First-principles data

| Formula | Space group | System | Functional | Remark | Result | observed |
|---|---|---|---|---|---|---|
| PdSn2 | I41/acd | (103) surface | r2SCAN meta-GGA | - | surface formation energy 0.67 J m-2 | - |
| BaMnO2 | P3_121, No. 152 | - | r2SCANh | - | calculated energy band gap 2.34 eV | - |
| CsLi17Nb18O36 | P-3, No. 147 | - | r2SCAN meta-GGA | - | weighted surface energy of the Wulff shape 0.60 J m-2; dominant facet family's share of the equilibrium crystal shape (ECS) area 77 %; particle flatness (Wulff model) 6.04; degree of elongation of the equilibrium particle shape 1; degree of sphericity of the equilibrium crystal habit 0.55; 5 nm particle formation energy -2.484 eV/atom | - |
| Ba5(BO3)3Br | P6_3/m, No. 176 | - | r2SCAN meta-GGA | - | formation energy from the elements -2.89 eV/atom | - |
| CaTa2O4 | Cmcm, No. 63 | (130)-oriented surface | r2SCAN meta-GGA | perhaps lowered by a distortion | surface formation energy 0.80 J m-2 | - |
| Ca4V2O9 | P-1, No. 2 | - | r2SCAN+U | - | bulk modulus K 64 GPa | - |
| CrRuP | P-62m | - | DFT (PBEsol) | - | formation energy from the elements -0.48 eV/atom | - |
| MgRuRhIrGeSi | Pnma, No. 62 | (001)-oriented surface | r2SCAN meta-GGA | - | work function 4.48 eV | - |
| Li6PuZr2N6 | P-31m | - | r2SCAN meta-GGA | - | mass density 5.78 g/cm³; energy above the lowest-energy combination of other phases 11 meV per atom; energy of cohesion 4.74 eV/atom | - |
| Ni34Zn12N11 | Cmmm, No. 65 | (010)-oriented surface, different cut, spin-unpolarized | r2SCAN meta-GGA | - | surface formation energy 1.57 J m-2 | - |
| RbScAl4CTeSe5 | Cm | - | r2SCAN+rVV10 | - | bulk modulus K 69 GPa | - |
| Zr2Ni7 | C2/m, No. 12 | - | r2SCAN meta-GGA | - | formation energy from the elements -0.40 eV/atom | formation enthalpy -413.4 kJ/mol (powder, calorimetry) |
| Cs2RbCuWSeS4 | P2_1/m, No. 11 | - | DFT (PBEsol) | - | magnetization M 0.00 μB/atom | - |
| Ca3Ga2Te2O12 | I4_1/acd, No. 142 | ion: Cu, by: interstitial, directions: 3 | r2SCAN (on a learned potential's structures, which DFT didn't relax again where its forces were small, with any size correction from that potential's own relaxations) | - | 3D percolation barrier for interstitial Cu migration 4.48 eV | - |
| BaAc2GeSe2 | Pmma, No. 51 | - | r2SCAN+rVV10 | - | mass density 6.69 g/cm³; energy above the lowest-energy combination of other phases 24 meV per atom; energy of cohesion 5.09 eV/atom; density of states at the Fermi level 0.10 per eV per atom | - |
| NaRhSeS | R3m, No. 160 | - | r2SCAN+rVV10 | - | magnetization M 0.00 μB/atom | - |